{"compound": "Ta2VO6", "space_group": "P-31m", "method": "HSE12s", "largest spin moment on one atom [μB]": 2.685}
{"compound": "Ga3N2P", "space_group": "C2", "system": "(100) face, d_slab = 10.1 Å", "method": "DFT (r2SCAN)", "electron affinity [eV]": 4.30}
{"compound": "Yb3Si5", "space_group": "P31m", "system": "Zn substituting for Si (3-fold site), 1 in 15", "method": "DFT-PBEsol", "substitution energy [eV]": 0.74}
{"compound": "Ti3TaWC5", "space_group": "R3m", "system": "neutral Ti-on-Ta antisite, 40-atom cell, from the pure elements", "method": "DFT (r2SCAN)", "formation energy [eV]": -0.66}
{"compound": "La12In3Ga", "space_group": "P4/mmm", "method": "DFT-PBEsol", "density of states within about 0.4 eV of the Fermi level [states/eV per atom]": 1.205}
{"compound": "Au5In8Sb2", "space_group": "Cm", "system": "neutral v_In (site 3 of 8), supercell of 45 atoms", "method": "DFT (r2SCAN)", "remark": "doubtful", "density of states within about 0.4 eV of the Fermi level [states/eV per atom]": 0.324}
{"compound": "RuIr3", "space_group": "C2/m", "system": "neutral Ru vacancy, 32-atom cell", "method": "DFT (r2SCAN)", "mean outward shift of the defect site's first shell of neighbours [Å]": -0.009, "largest shift of a host atom [Å]": 0.034}
{"compound": "PtPd3Ag2", "system": "(001) surface slab, thickness: approx. 8 Å, indexing: ordered cell, substitution: Au for outermost Ag", "method": "DFT (r2SCAN)", "density of states within about 0.2 eV of the Fermi level [states/eV per atom]": 1.136}
{"compound": "Pd4Cu3In2", "space_group": "C2/m", "method": "DFT-PBEsol", "remark": "without LO-TO splitting", "highest zone-center phonon [cm⁻¹]": 208}
{"compound": "CaZn2Al2", "space_group": "P4/nmm", "system": "Sn_Zn (5-fold site), 12.5% Sn substitution", "method": "DFT-PBEsol", "density of states within about 0.4 eV of the Fermi level [states/eV per atom]": 0.301}
{"compound": "Ba4Cu4Co2O4Se3S", "space_group": "Amm2", "method": "DFT-PBEsol", "mean distance from Se to its 4 nearest neighbours [Å]": 2.466}
{"compound": "CaY2Cu6", "space_group": "P6/mmm", "system": "(10-10) face, d_slab = 18.8 Å", "method": "hybrid DFT (HSE06)", "remark": "doubtful", "density of states within about 0.2 eV of the Fermi level [states/eV per atom]": 0.497}
{"compound": "Ti2Rh4NiPd", "space_group": "Cmmm", "method": "BEEF-vdW", "calculated band gap [eV]": 0.00}
{"compound": "hexagonal GaTe", "space_group": "P63/mmc", "system": "Rh substituting for Te, 1 in 16", "experiment": "GaTe (P63/mmc): smallest direct gap 1.45 eV (film, optical transmission)", "method": "HSE06+D3(BJ)", "calculated widest gap near the Fermi level [eV]": 0.728, "calculated gap between filled and empty levels [eV]": 0.000}
{"compound": "β-yttrium disilicate", "space_group": "C2/m", "system": "Na_Y, site fraction 1/6", "method": "r²SCAN-L", "remark": "doubtful: it includes the strain energy of another functional's geometry", "substitution energy [eV]": 9.32}
{"compound": "Au6Ag2Ge", "space_group": "Cmmm", "system": "neutral Ag_Au (next to 2 Ag, 7 Au and 2 Ge), supercell of 27 atoms", "method": "DFT (r2SCAN)", "remark": "doubtful: the cells may differ in a second way, such as a distortion that only some of them made, so their differences needn't come from the stated change", "density of states within about 0.4 eV of the Fermi level [states/eV per atom]": 0.300}
{"compound": "SrZn2AlSi", "space_group": "I4mm", "system": "(100) face, d_slab = 4.2 Å", "method": "HSE12s", "work function [eV]": 3.44}
{"compound": "Pb5CdSe3Te3", "space_group": "P1", "method": "hybrid DFT (HSE06)", "calculated widest gap near the Fermi level [eV]": 1.056, "calculated gap between filled and empty levels [eV]": 1.056}
{"compound": "CaMo2O4", "space_group": "Imma", "system": "Cr substituting for Mo, 1 in 8", "method": "DFT-PBEsol", "substitution energy [eV]": -1.18}
{"compound": "La2Au4Al3Si", "space_group": "P-4m2", "system": "neutral Si-on-Au antisite (site 1 of 3), 30-atom cell, from the pure elements", "method": "OFR2", "remark": "doubtful: it includes the strain energy of another functional's geometry", "formation energy [eV]": 0.54}
{"compound": "Sc2ZrAl6", "space_group": "P6/mmm", "system": "Ti substituting for Zr, 1 in 6", "method": "r²SCAN+SOC", "density of states within about 0.4 eV of the Fermi level [states/eV per atom]": 0.361}
{"compound": "Y3SnTe2", "space_group": "C2/c", "system": "I_Te (site 2 of 2), site fraction 1/12", "method": "r²SCAN+D3(BJ)", "density of states within about 0.4 eV of the Fermi level [states/eV per atom]": 0.341}
{"compound": "PtPd6Au", "space_group": "P4/mmm", "method": "r²SCAN+rVV10", "density of states within about 0.4 eV of the Fermi level [states/eV per atom]": 1.481}
{"compound": "Cd4Zn2S5Te", "space_group": "P3m1", "system": "neutral v_Zn (next to 4 S), supercell of 36 atoms", "method": "DFT (r2SCAN)", "mean outward shift of the defect site's first shell of neighbours [Å]": 0.225, "largest shift of a host atom [Å]": 0.394}
{"compound": "KLi2AcBi2", "space_group": "P-3m1", "method": "r²SCAN-L", "hole mass (harmonic mean over directions) [m_e]": 0.237}
{"compound": "HfWC", "space_group": "P31m", "system": "neutral W_i, vs. pure elements, 27 atoms/cell", "method": "hybrid DFT (HSE06)", "remark": "doubtful: it includes the strain energy of another functional's geometry", "formation energy [eV]": 7.29}
{"compound": "AgSnSb", "space_group": "F-43m", "system": "(110) face, d_slab = 7.1 Å", "method": "HISS", "ionization energy [eV]": 4.51}
{"compound": "Co4PtNi4", "space_group": "I4/mmm", "system": "(110) face, d_slab = 15.9 Å", "method": "DFT-PBEsol", "density of states within about 0.2 eV of the Fermi level [states/eV per atom]": 1.064, "spin polarisation near the Fermi level [%]": -66.73, "largest spin moment on one atom [μB]": 1.945}
{"compound": "RhAl6Ge2", "space_group": "P-62m", "method": "DFT (LDA)", "density of states within about 0.2 eV of the Fermi level [states/eV per atom]": 0.213}
{"compound": "Sr2Au2Al", "space_group": "Fdd2", "system": "(100) face, d_slab = 10.8 Å", "method": "DFT (r2SCAN)", "calculated band gap [eV]": 0.00}
{"compound": "CsInBr3", "space_group": "P-1", "method": "hybrid DFT (HSE06)", "calculated widest gap near the Fermi level [eV]": 3.686, "calculated gap between filled and empty levels [eV]": 3.686}
{"compound": "ZrNbAlC", "space_group": "P-6m2", "system": "neutral v_C, vs. pure elements, 32 atoms/cell", "method": "r²SCAN+rVV10", "formation energy [eV]": 3.41}